First-principles data

compound; space group; case; functional; calculated band-gap energy [eV]; measured
velikite (Cu2HgSnS4); -; (001) biaxial strain, ε∥ = +1.5%, ε⊥ = 0; r2SCAN+SOC; 0.00; unstrained Cu2HgSnS4 (I-42m): band gap = 0.83 eV (powder, UV/Vis/NIR diffuse reflectance)
SnHfO3; R3m, No. 160; -; DFT-HSE06; 3.69; -
Ca2Cd3Se4Te; Cm, No. 8; -; evGW@r2SCAN; 1.58; -
AgGaTeS; I2_12_12_1, No. 24; -; AM05; 0.59; -